PBE gives wurtzite ZnSe ((0001) biaxial strain, ε = +2%) a volume of 24.3 Å³ per atom. In the lab, unstrained ZnSe (P63mc) shows a volume of 22.39 Å³/atom (diffraction).
PBEsol predicts that NiCo2Ti [P4/mmm, #123] ((100) biaxial strain, ε = -0.8%) has a volume of 11.1 Å³ per atom.
PBEsol gives fcc Pt a volume of 15.1 Å³ per atom. In the lab, it shows a volume of 15.09 Å³/atom (diffraction).
PBEsol gives Ruddlesden–Popper V2Sr3O7 ([001] axis strained uniaxially by -1%) a volume of 12.1 Å³ per atom.
PBEsol predicts that PbLi2Si [P63/mmc, #194] has a volume of 21.7 Å³ per atom.
PBE predicts that Sn2GeSi [R3m] has a volume of 29.0 Å³ per atom.
PBE predicts that ScYSb4 [Amm2, #38] has a volume of 26.1 Å³ per atom.
r2SCAN gives Fe2S3 [R-3c, #167] ([0001] axis strained uniaxially by -1.5%) a volume of 13.7 Å³ per atom.